Calculated properties

Al2GaAs2Sb (No. 119), under an applied pressure of 3 GPa by DFT (r2SCAN) (remark: without LO-TO splitting) → maximum zone-center phonon frequency (no LO-TO splitting) 389 cm-1
SnSrN (No. 129) by r2SCAN+rVV10 → formation energy per atom -0.66 eV per atom
CaScCu2Ge2 (P-3m1) by hybrid DFT (HSE06) (remark: without LO-TO splitting) → maximum zone-center phonon frequency (no LO-TO splitting) 247 cm-1
Ni2PdTaGe2 (No. 99) by SevenNet-0 (machine-learned potential) → minimum optical phonon frequency ω_min at the Γ point (imaginary modes negative) 47.07 cm-1
Ba2SeH2 (No. 139), (100)-plane biaxial strain: +0.5% by PET-OMat-S+D3(BJ) (machine-learned potential) (remark: without LO-TO splitting) → maximum zone-center phonon frequency (no LO-TO splitting) 838 cm-1
Zn2SiGeSb4 (No. 82) by HISS (remark: doubtful) → electron effective mass 0.16 mₑ
Zn4BeS4Te (No. 160) by DFT-PBEsol → mean atomic volume 19.8 A^3/atom
GaRh7 (No. 225), ε_[001] = +1.6%, uniaxial by DFT (r2SCAN) → minimum optical phonon frequency ω_min at the Γ point (imaginary modes negative) 108.5 cm-1
Zn2Ir4TiHf (No. 123) by MS-B86bl → calculated band gap E_g 0.00 eV
Mg2STe (No. 156) by PBEsol on HSE06 bands + spin-orbit coupling → basal-plane μ_p at 300 K 50.90 cm²/(V s), hole mobility at 300 K averaged over directions in the strained plane 50.90 cm²/(V s)
NiP (No. 63) by r2SCAN+SOC → mean atomic volume 12.1 A^3/atom; vs observed: NiP (Pbca): volume 12.72 Å³/atom (diffraction)
LiYSTe (No. 166) by hybrid DFT (HSE06) → calculated lowest direct band-gap energy E_dir 3.204 eV
K2HSI (No. 11) by DFT (LDA) → calculated band gap E_g 3.51 eV
Pb3Pt3ScLu2Li3 (No. 44) by DFT (r2SCAN) (remark: without LO-TO splitting) → maximum zone-center phonon frequency (no LO-TO splitting) 342 cm-1
VTiZr4N6 (No. 156) by DFT (r2SCAN) → formation energy per atom -1.76 eV per atom
GaCo2Fe (No. 225), ε_[111] = -0.75%, uniaxial by DFT-PBEsol → mean atomic volume 11.1 A^3/atom; vs observed: unstrained GaCo2Fe (Fm-3m): volume 11.80 Å³/atom (diffraction)
K3Ta2NbO9 (P-3m1) by optB88-vdW → mean atomic volume 12.9 A^3/atom
K2SCl4I2 (No. 87) by DFT-PBEsol → formation energy per atom -0.97 eV per atom
Mg5SSe4 (No. 71), uniaxial strain ∥ [010]: +3.6%, transverse dimensions constant by DFT-PBEsol → calculated lowest direct band-gap energy E_dir 1.868 eV
1T-SnSe2, sheared by +2.25% between the [11-20] and [0001] axes by r2SCAN+D3(BJ) → strain-induced change in total energy 0.374 meV per atom, σ_shear 0.202 GPa
V2S5 (No. 15), in the Ta2S5 lattice by DFT-PBEsol (remark: without LO-TO splitting) → maximum zone-center phonon frequency (no LO-TO splitting) 422 cm-1
ZnNaRb2F6 (No. 225) by hybrid DFT (HSE06) → formation energy per atom -2.39 eV per atom
Ni2MoHfGe4 (No. 99) by r2SCAN+rVV10 (remark: doubtful: the cells may be in different spin or electronic states, so their differences needn't come from the stated change) → electronic density of states near the Fermi level (within about 0.2 eV) 0.467 states/eV per atom
RbAsCl3F (No. 1) by WC (remark: doubtful: it includes the strain energy of another functional's geometry) → ΔE_mix vs. C2 RbAsF4 and C2 RbAsCl4 0.820 meV per atom